Simulation summary

## Sn2Pd4ScMg (R-3m)
HSE06 hybrid DFT results
density of states within about 0.4 eV of the Fermi level: 0.339 states/eV per atom

## FeIr2Rh (I4/mmm), (100) surface, 5.7 Å film
DFT-LDA results
work function: 5.18 eV

## Al3N2As (P3m1), V_N^0 center (site 3 of 4), 36 atoms/cell
GGA-PBEsol results
density of states within about 0.4 eV of the Fermi level: 0.239 states/eV per atom

## Al3Cu2Co2 (I4mm)
r2SCAN meta-GGA results
density of states within about 0.4 eV of the Fermi level: 0.390 states/eV per atom
spin polarisation near the Fermi level: 5.02 %
largest spin moment on one atom: 0.646 μB

## BiAgYb (P63mc), (11-20) facet, 9.6 Å thick film
EV93 results
remark: 4f levels left out
electron affinity: 3.26 eV

## CuPS3 (P42/mnm)
r2SCAN meta-GGA results
lattice constant a: 5.319 Å
lattice constant c: 14.90 Å
measured: a = 5.256, c = 15.066 Å (X-ray diffraction)

## ordered In0.5Ga0.5As0.5Sb0.5 (P4mm), (110) facet, 10.8 Å thick film
r²SCAN+SOC results
density of states within about 0.2 eV of the Fermi level: 0.253 states/eV per atom

## RuCrMo2N4 (P3m1), (11-20) facet, 4.2 Å thick film
HSE06 hybrid DFT results
work function: 4.28 eV

## Ir4ZrMg3 (P4/mmm), V_Mg^0 center (site 3 of 3), 32 atoms/cell
GAM results
density of states within about 0.4 eV of the Fermi level: 0.521 states/eV per atom

## SrCa2Au (P4/mmm)
r2SCAN meta-GGA results
density of states within about 0.4 eV of the Fermi level: 0.838 states/eV per atom

## Ga2AgLa8 (P-1), Ga_i^0 center, 33-atom supercell, referenced to the pure elements
GGA-PBEsol results
remark: doubtful: a label or description may not fit the structure that was computed
formation energy: -0.62 eV

## Bi2Zr6Mg (P31m), V_Bi^0 center, 27-atom supercell, referenced to the pure elements
r2SCAN meta-GGA results
formation energy: 3.87 eV

## AgRbO2 (C2/c), P_O center, substituted fraction x = 1/16
BEEF-vdW results
remark: doubtful: it includes the strain energy of another functional's geometry
substitution energy: 2.34 eV

## SnTiZr (I4/mmm), (100) facet, 7.9 Å thick film
GGA-PBEsol results
work function: 4.05 eV

## IrY2Si2 (P4/mbm), (100) facet, 12.9 Å thick film
r2SCAN meta-GGA results
mean distance to the nearest neighbour: 2.655 Å
distance between the film's outermost nuclei: 12.01 Å
shortest distance between two atoms: 2.451 Å

## MgCd2Se3 (P-3m1), (10-10) surface, 3.4 Å film
GGA-PBEsol results
ionization potential: 5.25 eV